NiAgCu2 (R3m); GGA-PBEsol; volume: 12.5 Å³ per atom
GaAs (gallium(III) arsenide), uniaxial [111] strain of -1.5%; PBE+D3(BJ); volume: 23.2 Å³ per atom [experiment: unstrained GaAs (F-43m): volume = 22.59 Å³/atom (diffraction)]
alpha-chromic oxide, biaxially strained by -1% in the (10-10) plane; GGA-PBEsol; volume: 9.2 Å³ per atom [experiment: unstrained Cr2O3 (R-3c): volume = 9.64 Å³/atom (298 K, diffraction)]
CuAgAl2Se4 (I-4), biaxially strained by +1% in the (001) plane; GGA-PBEsol; volume: 22.9 Å³ per atom
KPbAs (P4_2/mmc); r²SCAN; volume: 35.6 Å³ per atom
NbNiSi4 (F222), at 8 GPa; SCAN; volume: 13.0 Å³ per atom
TiSi2C3 (P3m1); GGA-PBE; volume: 11.1 Å³ per atom
Ga2InP2Sb (P3m1); GGA-PBE; volume: 25.7 Å³ per atom
Pb2NbSnO6 (Pmm2); GGA-PBE; volume: 16.4 Å³ per atom
Ti2SiGe (Pmmm), biaxially strained by -0.75% in the (001) plane; GGA-PBEsol; volume: 14.8 Å³ per atom
LaHfNO2 (I212121); SevenNet-l3i5 (machine-learned potential); volume: 14.1 Å³ per atom
Ca3SnS (Pm-3m); GGA-PBE; volume: 30.0 Å³ per atom
Fe2Co5Ni (P4/mmm), uniaxial [001] strain of -1%; GGA-PBEsol; volume: 10.5 Å³ per atom
Nb2AsP (Imm2), biaxially strained by -2.25% in the (001) plane; PET-OMat-S (machine-learned potential); volume: 16.6 Å³ per atom
rutile stannic oxide (P4_2/mnm); PET-OMat-S+D3(BJ) (machine-learned potential); volume: 12.4 Å³ per atom [experiment: volume = 11.97 Å³/atom (diffraction)]
Ta3W4Ag (Pm), at 5 GPa; PET-OMat-S (machine-learned potential); volume: 16.6 Å³ per atom
Ga2PBr (P3m1); rev-vdW-DF2; volume: 28.1 Å³ per atom
Li16Nb2N8O (R-3); SevenNet-0 (machine-learned potential); volume: 9.9 Å³ per atom
Ba5Ta2V2O15 (P-3m1); PBE+U; volume: 14.1 Å³ per atom
Ba2TiPbO6 (Fm-3m); optB88-vdW; volume: 14.7 Å³ per atom
Cd6S3SeTe2 (Pmm2); LDA; volume: 27.8 Å³ per atom
NaO (sodium peroxide) (P-62m); LAK; volume: 12.0 Å³ per atom [experiment: volume = 12.40 Å³/atom (diffraction)]
AlN (aluminum nitride), biaxially strained by +1.6% in the (11-20) plane; MEAM (force field); volume: 10.6 Å³ per atom [experiment: unstrained AlN (P63mc): volume = 10.43 Å³/atom (diffraction)]
Ta2O5 (tantalum(V) oxide) (Pmm2), biaxially strained by +3.6% in the (001) plane; GGA-PBEsol; volume: 13.0 Å³ per atom [experiment: unstrained Ta2O5 (Pmmm): volume = 12.73 Å³/atom (diffraction)]
BC8 silicon, biaxially strained by -1% in the (001) plane; PET-OMAD-S (machine-learned potential); volume: 17.7 Å³ per atom [experiment: unstrained Si (Ia-3): volume = 18.26 Å³/atom (diffraction)]
hexagonal close-packed tin; r²SCAN; volume: 27.0 Å³ per atom [experiment: Sn (I41/amd): volume = 27.05 Å³/atom (diffraction)]
ScCr2 (P6_3/mmc); r²SCAN; volume: 14.7 Å³ per atom
TiWC (P3m1), +1% biaxial strain in the (10-10) plane; SevenNet-0 (machine-learned potential); volume: 13.1 Å³ per atom
fluorite-type cobalt disilicide, uniaxial [111] strain of +1.2%; GGA-PBEsol; volume: 12.6 Å³ per atom [experiment: unstrained CoSi2 (Fm-3m): volume = 12.87 Å³/atom (diffraction)]
CdHg6Se3Te4 (R3m); Stillinger-Weber (force field); volume: 31.3 Å³ per atom
Ga2Al2Se3S (P3m1); PET-OMAD-S+D3(BJ) (machine-learned potential); volume: 22.4 Å³ per atom
perovskite rubidium manganese trifluoride, biaxially strained by -1.5% in the (001) plane; GGA-PBEsol; volume: 14.8 Å³ per atom